When CuSiO3 (R-3) is calculated with r2SCAN, the D(E) averaged from about 0.2 eV below to about 0.2 eV above E$_{F}$ is 0.548 states/eV per atom, the DOS spin polarization near E$_{F}$ is -100 % and the max. atomic spin moment m$_{s}$ is 0.680 μ_B.
We ran r2SCAN on Ga5N3As2 (R3m) (at 2.5 GPa) (remark: without LO-TO splitting) and found that its maximum zone-center phonon frequency (no LO-TO splitting) is 656 cm⁻¹.
We ran LDA on Na$_{2}$YSbS$_{4}$ (P2/m) (remark: doubtful) and found that its effective mass of electrons is 0.28 m_0.
When Ba$_{2}$YAg$_{5}$S$_{6}$ (C2/m) is calculated with WC (remark: doubtful: it includes the strain energy of another functional's geometry), the E$_{f}$ is -1.08 eV per atom.
We ran optB86b-vdW on TiNiPd2 (P4/mmm) and found that its D(E) averaged from about 0.2 eV below to about 0.2 eV above E$_{F}$ is 0.561 states/eV per atom and its mean Fermi speed is 1.984 10⁵ m/s.
We ran HSE06 on KAu2PSe4 (I222) (at 6 GPa) (remark: without LO-TO splitting) and found that its maximum zone-center phonon frequency (no LO-TO splitting) is 460 cm⁻¹.
When BeMn$_{4}$Se$_{2}$Te$_{3}$ (Cm) is calculated with PBEsol+DMFT (remark: not the ground state), the maximum dynamically screened moment of a d shell in the paramagnetic state is 4.836 μ_B and the largest instantaneous d-shell magnetic moment is 4.853 μ_B.
In the lab, VPt3 (Pm-3m) shows a saturation moment per atom of 0.025 μB (4.2 K, high-field magnetization to 150 kOe). When VPt3 (Fmmm) is calculated with r2SCAN, the magnetic moment per atom is 0.26 Bohr magnetons per atom.
When TiTaNi$_{2}$Al$_{4}$ (Pmm2) is calculated with r2SCAN, the d$_{max}$ from Ni to its first coordination shell is 2.890 Å.
We ran PBEsol on CaZn$_{2}$As$_{2}$ (P$\bar{3}$m1) (-3% biaxial strain in the (0001) plane) and found that its lowest q = 0 optical phonon frequency ν$_{opt}$ (minus sign if imaginary) is 71.91 cm⁻¹, its average lattice thermal conductivity at 300 K is 5.154 W m-1 K-1, its lattice thermal conductivity perpendicular to the c axis at 300 K is 5.856 W m-1 K-1, its c-axis phonon thermal conductivity κ$_{ph}$ at T = 300 K is 3.750 W m-1 K-1 and its average κ$_{L}$ at 300 K (isotopically pure) is 5.208 W m-1 K-1.
We ran v2-sregTM on ordered Sr$_{0.25}$Ca$_{0.75}$S (Cmmm) (remark: doubtful) and found that its effective mass of electrons is 0.42 m_0.
When ordered AlP$_{0.25}$As$_{0.5}$Sb$_{0.25}$ (P$\bar{4}$m2) is calculated with LDA, the effective mass of electrons is 0.29 m_0.
When NbRuGe (P$\bar{6}$m2) is calculated with SG4, the basal-plane ρλ is 14.58 10⁻¹⁶ Ω m² and the (ρλ)_c is 6.229 10⁻¹⁶ Ω m².
We ran LDA on ordered LiMgSb$_{0.5}$P$_{0.5}$ (P4mm) and found that its computed energy band gap is 0.76 eV.
We ran SevenNet-0+D3(BJ) (machine-learned potential) on zinc telluride (ZnTe) (P6$_{4}$22) (-1.2% biaxial strain in the (11-20) plane) and found that its lowest q = 0 optical phonon frequency ν$_{opt}$ (minus sign if imaginary) is 27.60 cm⁻¹.
When HfSi$_{2}$C$_{3}$ (P3m1) is calculated with MS1, the reciprocal of the direction-averaged inverse hole effective mass is 2.080 m_0.